TiTaW2Co12 in No. 38 by GGA-PBEsol -> atomic volume 11.2 Å³ per atom
MoRu11 in R32 by PET-OMAD-S (machine-learned potential) -> ΔEf -0.01 eV atom⁻¹
CsScMn2F10 in No. 51 by PBE+U -> ΔEf -3.17 eV atom⁻¹
CoAl3 in No. 123 by r²SCAN+rVV10 -> calculated band gap 0.00 eV
Cd2SnSiN4 in No. 7, sheared by +1.5% between the [010] and [001] axes by GGA-PBE -> directional harmonic mean hole mass ⟨1/mh*⟩⁻¹ 0.429 mₑ, total energy per atom referenced to zero strain 0.696 meV/atom, shear component of the stress tensor 1.059 GPa
RePtS2Te2 in Imm2, -1% biaxial strain in the (100) plane by PET-OMat-S (machine-learned potential) -> atomic volume 24.0 Å³ per atom
magnesium sulfate (MgSO4) in No. 63, uniaxial [010] strain of -0.75% by r²SCAN -> cell length a 5.179 Å, length of lattice vector b 7.816 Å, lattice constant c 6.435 Å, D_calc 3.069 g cm⁻³, avg. NN distance rNN 1.557 Å, shortest center-to-vertex distance in the Mg coordination polyhedron 1.997 Å [measured: MgSO4 (Cmcm): a = 5.169, b = 7.868, c = 6.467 Å (4.2 K, neutron powder diffraction, on the paper's own axes); unstrained MgSO4 (Cmcm): density 2.93 g/cm³]
CuPt-ordered Ga2PAs by GFN1-xTB (tight binding) (remark: without LO-TO splitting) -> highest phonon wavenumber at q = 0 (without LO–TO splitting) 303 cm^-1
Cd2SSe in No. 160 by HSE06@PBE -> calculated minimum direct energy gap 1.512 eV
Sb2TaMoO8 in No. 82 by SevenNet-l3i5 (machine-learned potential) -> atomic volume 13.1 Å³ per atom
FePI in No. 31, uniaxial [010] strain of +2% by revPBE (remark: without LO-TO splitting) -> highest phonon wavenumber at q = 0 (without LO–TO splitting) 393 cm^-1
CsAuBr3 in I4/mmm, on the lattice of CsAuI3 by GGA-PBE (remark: doubtful) -> average high-frequency dielectric constant 4.147, directionally averaged long-wavelength refractive index 2.036
GaAl3N4 in No. 156, +1.6% [0001] uniaxial strain, lateral dimensions fixed by GGA-PBEsol -> calculated band gap 3.11 eV [measured: Al0.75Ga0.25N (alloy, wurtzite, P63mc): band gap 5.25 eV (film, 300 K, deep-UV photoluminescence)]
HfZrRe2Si2 in No. 6 by GGA-PBE -> D(E) averaged from about 0.4 eV below to about 0.4 eV above EF 0.262 states/eV per atom, energy relative to the Amm2 ordering -0.241 meV/atom
CdBe4S5 in R3m by GGA-PBEsol -> directional harmonic mean hole mass ⟨1/mh*⟩⁻¹ 0.714 mₑ
Co3Pd in No. 44, uniaxial [100] strain of -3% by GGA-PBEsol -> D(E) averaged from about 0.2 eV below to about 0.2 eV above EF 0.905 states/eV per atom, ⟨vF⟩ 3.342 10⁵ m/s, near-EF spin polarization -69.60 %, largest single-site spin moment (m_max) 1.733 μ_B, total energy per atom referenced to zero strain 11.37 meV/atom, uniaxial stress (tension positive) -10.71 GPa